Computed values

In the lab, SrV2P2O10 (Fdd2) shows a = 12.008, b = 15.924, c = 7.207 Å (face-centered orthorhombic, powder X-ray diffraction, on the paper's own axes). We ran PBE+U on SrV2P2O10 in Fdd2 and found that its lattice parameter a is 11.97 angstrom, its lattice constant b is 16.23 angstrom and its unit-cell edge length c is 7.365 angstrom.
When TiWN2 in R-3m (at 6 GPa) is calculated with GGA-PBEsol, the lattice parameter a is 2.961 angstrom, the unit-cell edge length c is 14.94 angstrom, the crystal density is 11.41 g/cm³, the average nearest-neighbor distance is 2.098 angstrom, the shortest Ti–neighbor distance in the first coordination shell is 2.080 angstrom and the longest center-to-vertex distance in the Ti coordination polyhedron is 2.080 angstrom.
We ran PBE+D3(BJ) on VPtTe4 (vanadium platinum telluride) in P2/m, monoclinic ([001] axis strained uniaxially by +0.75%) and found that its lattice parameter a is 5.633 angstrom, its lattice constant b is 3.821 angstrom, its unit-cell edge length c is 6.899 angstrom, its crystal density is 8.461 g/cm³, its average nearest-neighbor distance is 2.695 angstrom and its shortest Te–neighbor distance in the first coordination shell is 2.679 angstrom.
We ran PBE+D3(BJ) on W3MoS8 in Imm2 (-1% biaxial strain in the (010) plane) and found that its lattice parameter a is 3.121 angstrom, its lattice constant b is 24.31 angstrom, its unit-cell edge length c is 5.406 angstrom, its crystal density is 7.319 g/cm³, its average nearest-neighbor distance is 2.398 angstrom and its shortest Mo–neighbor distance in the first coordination shell is 2.395 angstrom.